{"formula": "Rb4Pd3Ni3S8", "sg": "C2", "case": "Al substituting for Ni (site 3 of 3), 1 in 6", "xc": "MACE-MPA-0 (machine-learned potential)", "ΔE_sub [eV]": -0.8}
{"formula": "HfIn2N3", "sg": "Immm, no. 71", "xc": "PBEsol", "volume per atom [Å3/atom]": 13}
{"formula": "HfZrN2", "sg": "I41/amd", "case": "(001) surface, 9.0 Å film", "xc": "LDA", "average DOS within approximately ±0.2 eV of the Fermi level [states/eV per atom]": 0.405}
{"formula": "ordered In0.4Ga0.2Al0.4As", "sg": "R3m, no. 160", "case": "(11-20) face, d_slab = 4.2 Å", "xc": "LDA", "remark": "doubtful: it includes the strain energy of another functional's geometry", "E_surf [J/m2]": 0.6}
{"formula": "antimony triselenide", "sg": "Pnma, no. 62", "xc": "SevenNet-0+D3(BJ) (machine-learned potential)", "volume per atom [Å3/atom]": 26, "measured": "volume 27.09 Å³/atom (diffraction)"}
{"formula": "SrZrO2", "sg": "R3m, no. 160", "case": "(11-20) face, d_slab = 7.3 Å", "xc": "r2SCAN", "E_surf [J/m2]": 0.5}
{"formula": "ordered Mg0.25Zn0.75Te", "sg": "P63mc, no. 186", "xc": "PBE", "MgTe–ZnTe mixing energy (P63mc endmembers as reference) [meV per atom]": 10.62}
{"formula": "9R-zinc sulphide", "case": "neutral oxygen in an interstitial position (O_i), supercell of 24 atoms, under sulfur-rich conditions", "xc": "r2SCAN", "remark": "doubtful: it includes the strain energy of another functional's geometry", "E_f [eV]": 0.1}
{"formula": "2H-lanthanum dibromide", "sg": "P63/mmc, no. 194", "xc": "PBEsol", "remark": "doubtful", "average DOS within approximately ±0.4 eV of the Fermi level [states/eV per atom]": 0.871}
{"formula": "IrCo6", "sg": "C2/m", "xc": "MACE-MPA-0 (machine-learned potential)", "remark": "without LO-TO splitting", "maximum zone-center phonon frequency (no LO-TO splitting) [1/cm]": 221}
{"formula": "ε-hafnium dihydride", "sg": "I4/mmm, no. 139", "xc": "optB88-vdW", "volume per atom [Å3/atom]": 8, "measured": "volume 8.79 Å³/atom (diffraction)"}
{"formula": "IrPdSi2", "sg": "Pmm2, no. 25", "case": "gallium-for-silicon substitution (GaSi) (site 4 of 6), 16.7% Ga-doped", "xc": "optB88-vdW", "average DOS within approximately ±0.4 eV of the Fermi level [states/eV per atom]": 0.316}
{"formula": "SrPtSb", "sg": "P-6m2, no. 187", "xc": "PBEsol", "length of lattice vector a [Å]": 4.511, "c-axis length [Å]": 4.446, "density [g/cm^3]": 8.572, "mean nearest-neighbour (NN) spacing [Å]": 2.878, "average nearest-neighbor distance around Sr (CN = 12) [Å]": 3.424, "measured": "a = 4.504, c = 4.507 Å (ordered AlB2 type)"}
{"formula": "Ta2NbWAl12", "sg": "Pmmm, no. 47", "case": "neutral tungsten-on-tantalum antisite (WTa), 32-atom host supercell, chemical potentials taken from the elemental phases", "xc": "r2SCAN", "remark": "doubtful: it includes the strain energy of another functional's geometry", "E_f [eV]": 1.0}
{"formula": "gahnite (zinc aluminate)", "xc": "MACE-MPA-0 (machine-learned potential)", "volume per atom [Å3/atom]": 10, "measured": "volume 9.44 Å³/atom (diffraction)"}
{"formula": "TiVW2N2", "sg": "Imm2", "case": "(100) surface, 8.4 Å film", "xc": "PBE", "computed band-gap energy [eV]": 0.0}